First-principles data

formula & symmetry & system & lab value & functional & volume [Å³/atom] \\
\hline
InGa3Al2P6 & P-4m2 & -2% biaxial strain in the (110) plane & - & GFN1-xTB (tight binding) & 22.1 \\
SnZnO$_2$ & P2$_1$/m & - & - & MACE-MPA-0+D3(BJ) (machine-learned potential) & 14.5 \\
Pd4SiGe3 & Pm & - & - & PET-OMat-S (machine-learned potential) & 16.2 \\
Mn3Pt & P-4m2 & -1.5% biaxial strain in the (001) plane & unstrained Mn3Pt (Pm-3m): volume = 14.08 Å³/atom (diffraction) & PBEsol & 12.4 \\
Ho2Fe15Pb2 & R-3m & - & - & PBE & 14.7 \\
GaAlAsSb & R3m & +0.5% uniaxial strain along [0001] & - & PBEsol & 25.8 \\
CdSn$_2$ZnO$_4$ & Imm2 & at 1.5 GPa & - & rev-vdW-DF2 & 16.2 \\
TaWNbAsP2 & Cm & - & - & MACE-MPA-0 (machine-learned potential) & 15.6 \\
Zr$_3$CN & R$\bar{3}$ & +0.8% uniaxial strain along [0001] & - & PET-MAD-S 1.6 (machine-learned potential) & 15.0 \\
spinel CoNi$_2$S$_4$ & - & +2% biaxial strain in the (100) plane & - & LDA & 14.0 \\
rock-salt TiN & Fm-3m & -1% uniaxial strain along [001] & unstrained TiN (Fm-3m): volume = 9.51 Å³/atom (diffraction) & PW91 & 9.5 \\
hexagonal Fe$_3$Sn & - & +0.5% biaxial strain in the (0001) plane & unstrained Fe3Sn (P63/mmc): volume = 13.98 Å³/atom (diffraction) & PET-OMat-S (machine-learned potential) & 14.0 \\